First-principles data

Formula	Symmetry	Case	Theory	Remark	Result	measured
monoclinic InAg	C2/m	-	GGA-PBEsol	-	volume 20.2 Å³ per atom	-
orthorhombic Ga3PAs2	Imm2	-	PBEsol+D3(BJ)	-	computed band gap 1.06 eV	-
EuGeN2	P3m1	-1.2% uniaxial strain along [1-100]	GGA-PBEsol	-	lattice constant a 3.444 Å; lattice constant c 5.913 Å; density 6.851 g/cm³; mean distance to the nearest neighbour 1.980 Å; shortest distance from N to its first shell of neighbours 1.808 Å; longest distance from N to its first shell of neighbours 2.084 Å	-
trigonal TaCrHfN3	P3m1	-	DFT-LDA	-	density 12.75 g/cm³; mean distance to the nearest neighbour 2.121 Å; lattice constant a 3.079 Å; lattice constant c 7.192 Å; mean distance from the Cr site to its 6 nearest neighbours 2.067 Å	-
VTaNb2N4	P3m1	-	rev-vdW-DF2	-	computed band gap 0.00 eV	-
tetragonal AlGaAg2S4	I-4	-	WC	-	formation energy -0.73 eV per atom	-
rhombohedral ZrHfCSe	R3m	+1.2% biaxial strain in the (0001) plane	WC	doubtful	mean Fermi velocity 5.271 10⁵ m/s	-
monoclinic Ge2COS	Cc	+1.5% biaxial strain in the (001) plane	PBE0@PBE	-	computed smallest direct gap 3.158 eV	-
orthorhombic Sn2ScAuO6	Pmm2	-	GGA-PBE	-	mean electron effective mass 0.26 electron masses	-
monoclinic Al3Ag	C2/m	+1.6% biaxial strain in the (001) plane	GGA-PBEsol	-	volume 16.6 Å³ per atom	-
B1 lead telluride	-	-	GGA-PBEsol	-	volume 33.4 Å³ per atom	volume = 33.60 Å³/atom (diffraction)
zinc-blende boron phosphide	-	-	GGA-PBE	-	density 2.953 g/cm³; mean distance to the nearest neighbour 1.969 Å; lattice constant a 4.546 Å; mean distance from the P site to its 4 nearest neighbours 1.969 Å	density = 2.89 g/cm³, a = 4.538 Å